According to DFT (PBE), Pb₃HgMgTe₅ in R3m, No. 160 has an average volume per atom of 32 Å3/atom.

According to DFT (PBEsol), Mg2ZnO3 in P-6m2 has an average volume per atom of 11 Å3/atom.

At the DFT (PBE) level, L12 ScAl₃ shows an average volume per atom of 17 Å3/atom.

At the DFT (PBE) level, Si₂GeO₆ in C2, No. 5 (+0.8% biaxial strain in the (010) plane) shows an average volume per atom of 14 Å3/atom.

According to RPBE, In₄PN₃ in P4̄3m, No. 215 has an average volume per atom of 19 Å3/atom.

At the DFT (PBE) level, Pb₂HfTiO₆ in P4mm, No. 99 shows an average volume per atom of 14 Å3/atom.

According to WC, wurtzite GaSb in P63mc (at 2 GPa) has an average volume per atom of 28 Å3/atom.

At the r2SCAN meta-GGA level, TiNbC₂ in P4/mmm, No. 123 shows an average volume per atom of 11 Å3/atom.

According to DFT (PBEsol), Ga₃Al₂N₅ in R3m, No. 160 (-0.75% biaxial strain in the (0001) plane) has an average volume per atom of 11 Å3/atom.

At the DFT (PBEsol) level, MgAgAs-type TiPtGe shows an average volume per atom of 17 Å3/atom.

At the DFT (PBEsol) level, Ca3In in Fm-3m (+1.5% biaxial strain in the (111) plane) shows an average volume per atom of 32 Å3/atom.

According to SevenNet-l3i5 (machine-learned potential), Al3Te2S in P-3m1 has an average volume per atom of 22 Å3/atom.

At the DFT-LDA level, GaB₃N₂As₂ in Imm2, No. 44 shows an average volume per atom of 15 Å3/atom.

At the PET-OMat-S (machine-learned potential) level, L11 PtCo (remark: not the ground state) shows an average volume per atom of 14 Å3/atom. Measurements on PtCo (P4/mmm) find a volume of 13.34 Å³/atom (diffraction).

At the PET-OMat-S (machine-learned potential) level, TiGeSi in F222, No. 22 (-3% uniaxial strain along [001]) shows an average volume per atom of 15 Å3/atom.

According to SevenNet-0 (machine-learned potential), HgPdO₂ in Pmna, No. 53 has an average volume per atom of 15 Å3/atom.

According to DFT (PBEsol), MgCd₂HgTe₄ in Pm, No. 6 has an average volume per atom of 34 Å3/atom.

According to DFT-LDA, HfZrO₄ in Cmmm, No. 65 (at 4 GPa) has an average volume per atom of 12 Å3/atom.

According to DFT (PBEsol), CdSi₄ in Fmmm, No. 69 has an average volume per atom of 19 Å3/atom.

According to rev-vdW-DF2, PbSe in Cmcm, No. 63 has an average volume per atom of 29 Å3/atom. When PbSe (Fm-3m) is measured, the volume is 28.67 Å³/atom (298 K, diffraction).

According to LAK, GaAlNP in P3m1, No. 156 has an average volume per atom of 16 Å3/atom.

At the DFT (PBE) level, Na₂KS₃ in Amm2, No. 38 (+1.5% uniaxial strain along [100]) shows an average volume per atom of 26 Å3/atom.

At the r2SCAN meta-GGA level, WRuIrCo in Pmmm shows an average volume per atom of 13 Å3/atom.

At the DFT (PBE) level, CoPtNi2Si4 in Pm shows an average volume per atom of 13 Å3/atom.

At the DFT (PBE) level, GaAlSb₂ in P4̄m2, No. 115 shows an average volume per atom of 30 Å3/atom.

According to DFT (PBEsol), TiTaRu₂ in P4/mmm, No. 123 (+2% uniaxial strain along [001]) has an average volume per atom of 15 Å3/atom.

At the SevenNet-l3i5+D3(BJ) (machine-learned potential) level, Ti₂N₂S in Cmc2₁, No. 36 shows an average volume per atom of 17 Å3/atom.

According to SevenNet-0 (machine-learned potential), YInN₂ in P4/nmm, No. 129 has an average volume per atom of 14 Å3/atom.

According to DFT (PBEsol), Cu₄In₃Sn in Pmm2, No. 25 has an average volume per atom of 18 Å3/atom.

At the DFT (PBE) level, Hg₈S₄Te₃Se in P3m1, No. 156 shows an average volume per atom of 31 Å3/atom.

At the rigid-ion Morse (force field) level, TiSiO₄ in I4̄, No. 82 (+0.5% biaxial strain in the (110) plane) shows an average volume per atom of 20 Å3/atom.

According to DFT (PBEsol), Mg₂ScTa in Pmm2, No. 25 has an average volume per atom of 20 Å3/atom.